When unstrained FeS2 (Pnnm) is measured, the volume is 13.61 Å³/atom (diffraction).
Task: estimate the PET-OMAD-S+D3(BJ) (machine-learned potential) result for marcasite FeS2 (Pnnm) (+1.5% uniaxial strain along [001]).
Answer: cell volume per atom 13 Å3/atom

As measured, AlRu (Pm-3m) has a volume of 13.39 Å³/atom (diffraction).
Task: estimate the SevenNet-0 (machine-learned potential) result for B2 AlRu (Pm-3m).
Answer: cell volume per atom 14 Å3/atom